DFT results

1. PtO2, sheet: r²SCAN lattice constant a 3.124 angstrom, mean NN distance 2.036 angstrom, separation of the outermost nuclei along the surface normal 1.891 angstrom
2. 4H-Ag (P63/mmc), started as P63/mmc: GGA-PBEsol lattice constant a 2.872 angstrom, unit-cell parameter c 9.335 angstrom, ρ 10.75 g/cm³, mean NN distance 2.863 angstrom, shortest distance between silver and a neighbouring atom 2.863 angstrom [measured: a = 2.886, c = 10 Å (diffraction); Ag (cubic close-packed, Fm-3m): density = 10.5 g/cm³]
3. GaAl2 (P-3m1): GGA-PBEsol lattice constant a 2.858 angstrom, unit-cell parameter c 7.002 angstrom, ρ 4.146 g/cm³, mean NN distance 2.848 angstrom
4. monoclinic BaBiO3 (C2/m), -1.2% biaxial strain in the (010) plane: r²SCAN lattice constant a 10.52 angstrom, cell parameter along the b axis 6.216 angstrom, unit-cell parameter c 6.139 angstrom, ρ 7.994 g/cm³, mean NN distance 2.246 angstrom, shortest O nearest-neighbour distance 2.114 angstrom [measured: BaBiO3 (perovskite, C2/m): a = 4.354 Å (pseudo-cubic cell parameter of monoclinic crystal, powder x-ray diffraction, on the paper's own axes); unstrained BaBiO3 (orthorhombic): density = 7.88 g/cm³]